Computed values

Compound & Symmetry & System & Theory & Remark & Result & experiment \\
\hline
(001)-oriented GaAl$_{2}$ surface & C2/m & 18.8 Å film & PET-OMAD-S (machine-learned potential) & - & specific surface energy 0.77 J m⁻² & - \\
(001)-oriented fcc Cu surface & - & 16.3 Å film & PBE & - & work function Φ 4.52 eV & work function = 4.59 eV (fcc, single crystal, (001) face) \\
(110)-oriented RuNiAl$_{2}$ surface & P4/mmm & 4.2 Å film & vdW-DF-cx & doubtful: it includes the strain energy of another functional's geometry & specific surface energy 2.58 J m⁻² & - \\
(11$\bar{2}$0)-oriented LiBiO$_{3}$ surface & R$\bar{3}$c & 8.2 Å film & PBE & - & specific surface energy 1.01 J m⁻² & - \\
SnGeBi$_{4}$Te$_{8}$ & Cm & two-dimensional crystal, 1 layer & PBE+D3(BJ) & doubtful & E$_{vac}$ − E$_{VBM}$ 5.07 eV & - \\
Na3Sc3Ag6As4P2 & P321 & - & HSE06 & doubtful: the step to a band edge, which was taken from another method's bands, may not hold here & calculated energy of the lowest unoccupied state relative to the highest occupied state 0.000 eV & - \\
WSSe & Cm & sheet, 1 layer & LAK & doubtful & electron affinity (EA) 3.95 eV & - \\
Ge$_{3}$C & P$\bar{4}$m2 & - & RPBE & - & near-Fermi-level density of states (DOS, window half-width ≈ 0.4 eV) 0.131 states/eV per atom & - \\
Li2PdAl & F-43m & neutral Pd vacancy, 32-atom cell, from the pure elements & PET-MAD-S 1.6 (machine-learned potential) & - & formation energy 2.36 eV & - \\
ZnGa$_{2}$O$_{4}$ & I4$_{1}$/amd & N substituting for O, 1 in 16 & LDA & - & total spin magnetic moment of the cell 1 Bohr magnetons; largest on-site spin moment 0.214 Bohr magnetons & - \\
BN & P$\bar{6}$m2 & two-dimensional crystal, 3 layers & rev-vdW-DF2 & - & E$_{vac}$ − E$_{VBM}$ 5.95 eV & - \\
Fe$_{3}$NiAs$_{2}$ & Pmn2$_{1}$ & - & PBEsol & - & density ρ 8.748 g/cc; average nearest-neighbour interatomic distance 2.283 Å; lattice parameter a 3.660 Å; cell length b 5.729 Å; c-axis lattice parameter 6.809 Å; average distance from As to its 9 nearest neighbors 2.408 Å & - \\
Ti$_{2}$SiGe & Pmma & Sb substituting for Si, 25% Sb & r²SCAN & - & lattice parameter a 6.335 Å; cell length b 3.650 Å; c-axis lattice parameter 6.286 Å; mean dopant-site bond length (CN = 6) 2.742 Å; atomic volume change ΔΩ/Ω$_{0}$ 3.744 % & - \\
bcc Fe & Im-3m & (001) surface, 12.9 Å film & PBEsol & - & total magnetic moment per atom 2.42 μ_B/atom & - \\
(001)-oriented Ni$_{3}$Bi$_{4}$ surface & C2/m & 5.5 Å film & PBE & - & average nearest-neighbour interatomic distance 2.660 Å; slab thickness d between the centres of the outermost atoms 3.566 Å; closest atom–atom distance 2.558 Å & - \\
NbW$_{2}$S$_{6}$ & Cm & two-dimensional crystal, 1 layer & PBE+D3(BJ) & - & cleavage energy 0.60 J m⁻² & - \\
ScTaO$_{4}$ & Pc & - & SevenNet-l3i5 (machine-learned potential) & - & bulk elastic modulus 118 GPa & - \\
HfSSe & P-6m2 & As substituting for Se, 1 in 8 & MACE-MPA-0 (machine-learned potential) & doubtful: it includes the strain energy of another functional's geometry & substitution energy 2.25 eV & - \\
(100)-oriented CoNiSi$_{4}$ surface & P4/nmm & 7.5 Å film & PBEsol & - & near-Fermi-level density of states (DOS, window half-width ≈ 0.2 eV) 0.408 states/eV per atom & - \\
Ti$_{2}$Cl$_{3}$I$_{3}$ & Pm & - & optB88-vdW & doubtful: so small a gap may close between the k-points & calculated energy band gap 0.08 eV & - \\
ZnSnAs$_{2}$ & P$\bar{4}$m2 & Bi substituting for Zn, 1 in 8 & PBE & - & lattice parameter a 4.275 Å; c-axis lattice parameter 5.984 Å; mean dopant-site bond length (CN = 4) 2.858 Å; atomic volume change ΔΩ/Ω$_{0}$ 4.210 % & - \\
Sc6GaTe2 & P-62m & - & r²SCAN & - & calculated energy band gap 0.00 eV & - \\
Al4TeSe2S & P3m1 & I substituting for Se (site 1 of 2), 1 in 8 & PBE+D3(BJ) & - & lattice parameter a 3.792 Å; c-axis lattice parameter 16.35 Å; mean dopant-site bond length (CN = 3) 2.856 Å; atomic volume change ΔΩ/Ω$_{0}$ 1.388 % & - \\
TaNbC$_{2}$ & P$\bar{6}$m2 & O substituting for C (next to 6 Ta), 1 in 16 & SevenNet-0 (machine-learned potential) & - & substitution energy -2.70 eV & - \\
SrCa3 & Pm-3m & - & SevenNet-l3i5 (machine-learned potential) & - & atomic volume 45.4 Å³/atom & - \\
(001)-oriented orthorhombic PtGe surface & - & 9.2 Å film & PBE & - & specific surface energy 1.08 J m⁻² & - \\
TiSi2-type TiGe$_{2}$ & - & - & LDA & - & atomic volume 15.1 Å³/atom & volume = 15.97 Å³/atom (diffraction) \\
Sn$_{2}$Si$_{4}$C$_{3}$Ge$_{3}$ & Pmm2 & - & r²SCAN & - & near-Fermi-level density of states (DOS, window half-width ≈ 0.4 eV) 0.045 states/eV per atom & - \\
SnSi2 & I41/amd & - & PBE0 & - & calculated energy band gap 1.32 eV & - \\
In4Al3GaS2Se6 & P3m1 & - & PBE+D3(BJ) & - & harmonic mean of the directional hole effective masses 0.321 m₀ & - \\
(0001)-oriented Ti$_{3}$Ag surface & P6$_{3}$/mmc & 9.6 Å film & LDA & - & near-Fermi-level density of states (DOS, window half-width ≈ 0.2 eV) 1.708 states/eV per atom & - \\
Ge$_{5}$Si$_{2}$ & P$\bar{1}$ & neutral Ge on the Si site (next to 4 Ge), 28-atom cell, Ge-rich & LDA & doubtful: it includes the strain energy of another functional's geometry & formation energy 0.01 eV & - \\